First-principles data

Within PBE+D3(BJ), HfZrBr4Cl4 (P2) is found to have a calculated density of 4.040 g cm⁻³, a ⟨d<sub>NN</sub>⟩ of 2.465 Å, an a of 6.335 Å, a b lattice parameter of 7.656 Å, a c of 6.432 Å and a β angle of the conventional unit cell of 105.6 °.
Within AM05, a substitutional Bi impurity at the Sn site in rock salt tin monophosphide (Fm-3m) (1 in 16) is found to have a density of electronic states g(E) within roughly 0.4 eV on either side of the Fermi level of 0.334 states/eV per atom.
A substitutional Nb impurity at the Zr site in ZrPtS<sub>4</sub> (P3m1) (1 in 4) was studied in PBE+D3(BJ) (remark: doubtful), where its total magnetization of the cell equals 0.333 Bohr magnetons and its largest local spin magnetic moment μ<sub>spin</sub> equals 0.145 Bohr magnetons.
ZrCuInBi (P4/nmm) was studied in WC, where its density of electronic states g(E) within roughly 0.2 eV on either side of the Fermi level equals 0.432 states/eV per atom.
Within GGA-PBEsol, the (10-11) surface of Ag4Te3 (R-3m) (7.2 Å film) is found to have a work function φ of 5.1 eV.
Within GGA-PBE, alpha-lithium gallate (R-3m) is found to have a volume of 9 A^3/atom. Measurements on LiGaO2 (Pna21) find a volume of 10.75 Å³/atom (diffraction).
ordered Ta<sub>0.25</sub>Nb<sub>0.75</sub>Co<sub>2</sub> (R3m) was studied in PBE+rVV10L (remark: doubtful: it includes the strain energy of another functional's geometry), where its E<sub>form</sub> equals -0.2 eV/atom.
Neutral Au on the Sb site in AuSn<sub>2</sub>Sb<sub>2</sub> (P-1) (30-atom cell, from the pure elements) was studied in WC (remark: doubtful: it includes the strain energy of another functional's geometry), where its defect formation energy equals 0.1 eV.
A neutral missing Cl atom in Cs<sub>2</sub>Tl<sub>2</sub>Cl<sub>3</sub>F<sub>3</sub> (R3m) (30-atom cell) was studied in GGA-PBE, where its total magnetization of the cell equals 1 Bohr magnetons and its largest local spin magnetic moment μ<sub>spin</sub> equals 0.149 Bohr magnetons.
Within GGA-PBE, ordered Sn<sub>0.25</sub>Si<sub>0.75</sub> (P-4m2) is found to have an alloy formation energy referenced to the Fd-3m phases of silicon and tin of 126.7 meV per atom.
Within PBEsol+D3, the (11-20) surface of InAlN2 (P3m1) (5.0 Å film) (remark: doubtful: it includes the strain energy of another functional's geometry) is found to have an E<sub>surf</sub> of 1.9 J m⁻².
In<sub>2</sub>GaP<sub>3</sub>(100) (Imm2) (8.0 Å film) was studied in DFT-LDA, where its valence band maximum below the vacuum level equals 5.4 eV.